{"compound": "HfZr5C3N3", "space_group": "P3m1", "method": "r²SCAN", "ρ(300 K) [μΩ·cm]": 34.7}
{"compound": "Ti3VC2N2", "space_group": "P4mm", "method": "PBEsol", "remark": "doubtful", "ρ(300 K) [μΩ·cm]": 37.1}
{"compound": "Ba2As", "space_group": "Fm-3m", "method": "r²SCAN", "remark": "doubtful: two programs disagree under PBEsol", "ρ(300 K) [μΩ·cm]": 53.0}
{"compound": "NbMo5PtAl", "space_group": "Pmm2", "method": "PBEsol", "ρ(300 K) [μΩ·cm]": 76.3}
{"compound": "ScAgZn2", "space_group": "Fm-3m", "method": "r²SCAN", "ρ(300 K) [μΩ·cm]": 22.2}
{"compound": "ScPdGa", "space_group": "Cmcm", "method": "r²SCAN", "ρ(300 K) [μΩ·cm]": 30.3}
{"compound": "SrNiGaGe2", "space_group": "I4mm", "method": "PBEsol", "ρ(300 K) [μΩ·cm]": 16.9}
{"compound": "Ta6CN5", "space_group": "Amm2", "method": "r²SCAN", "ρ(300 K) [μΩ·cm]": 22.3}
{"compound": "Y3O", "space_group": "P6_322", "method": "r²SCAN", "ρ(300 K) [μΩ·cm]": 98.2}
{"compound": "Ti2VSi2", "space_group": "P4/mbm", "method": "r²SCAN", "ρ(300 K) [μΩ·cm]": 21.8}
{"compound": "Mo3Cu", "space_group": "Pm-3n", "system": "on the lattice of Mo3Al", "method": "PBEsol", "ρ(300 K) [μΩ·cm]": 38.1}
{"compound": "YNiAl", "space_group": "P-62m", "method": "PBEsol", "ρ(300 K) [μΩ·cm]": 42.6}
{"compound": "ScTe", "space_group": "P-6m2", "method": "r²SCAN", "ρ(300 K) [μΩ·cm]": 61.9}
{"compound": "Y3AlN", "space_group": "Pm-3m", "system": "+1.6% biaxial strain in the (111) plane, other dimensions held", "method": "PBEsol", "ρ(300 K) [μΩ·cm]": 24.8}
{"compound": "L21 Rh2CuSn", "method": "PBEsol", "ρ(300 K) [μΩ·cm]": 4.9}
{"compound": "BaAuInGa2", "space_group": "Imm2", "method": "PBEsol", "ρ(300 K) [μΩ·cm]": 21.7}
{"compound": "NiCuZnAl", "space_group": "P4mm", "method": "r²SCAN", "ρ(300 K) [μΩ·cm]": 5.9}
{"compound": "Mo2CGe", "space_group": "R3m", "system": "on the lattice of V2CGe", "method": "PBEsol", "ρ(300 K) [μΩ·cm]": 33.1}
{"compound": "ZrIrPtZn", "space_group": "I-4m2", "method": "PBEsol", "ρ(300 K) [μΩ·cm]": 8.8}
{"compound": "Ca4GeAs", "space_group": "P4/mmm", "system": "on the lattice of Ca4SnAs", "method": "PBEsol", "ρ(300 K) [μΩ·cm]": 39.6}
{"compound": "HfTa2W3", "space_group": "Amm2", "system": "on the lattice of TiTa2W3", "method": "PBEsol", "ρ(300 K) [μΩ·cm]": 11.2}
{"compound": "Hf2AlC", "space_group": "R-3m", "method": "PBEsol", "ρ(300 K) [μΩ·cm]": 16.1}
{"compound": "VMo", "space_group": "Imma", "method": "PBEsol", "ρ(300 K) [μΩ·cm]": 6.9}
{"compound": "SrCa3Zn2", "space_group": "P4mm", "method": "PBEsol", "ρ(300 K) [μΩ·cm]": 21.8}
{"compound": "MoAs", "space_group": "P-6m2", "system": "-1% uniaxial strain along [0001]", "method": "r²SCAN", "ρ(300 K) [μΩ·cm]": 14.2}
{"compound": "312 MAX phase Ti3C2Ge", "system": "+1.6% biaxial strain in the (0001) plane", "method": "r²SCAN", "ρ(300 K) [μΩ·cm]": 18.1, "experiment": "unstrained Ti3C2Ge (P63/mmc): resistivity 26 μΩ cm (295 K)"}
{"compound": "LaPt4Ag", "space_group": "F-43m", "method": "r²SCAN", "ρ(300 K) [μΩ·cm]": 38.1}
{"compound": "SrZn2PtGe", "space_group": "I4mm", "system": "on the lattice of SrMg2PtGe", "method": "PBEsol", "ρ(300 K) [μΩ·cm]": 29.5}
{"compound": "BaMgZn2Al2", "space_group": "P-3m1", "method": "r²SCAN", "ρ(300 K) [μΩ·cm]": 30.4}
{"compound": "Sr2Ga3Al", "space_group": "P-6m2", "method": "r²SCAN", "ρ(300 K) [μΩ·cm]": 31.2}
{"compound": "Sc2Ru3Ni", "space_group": "R-3m", "method": "PBEsol", "ρ(300 K) [μΩ·cm]": 34.9}
{"compound": "Mg2Sc2Cu3Zn", "space_group": "P-4m2", "system": "on the lattice of Mg2Sc2Au3Zn", "method": "PBEsol", "ρ(300 K) [μΩ·cm]": 25.0}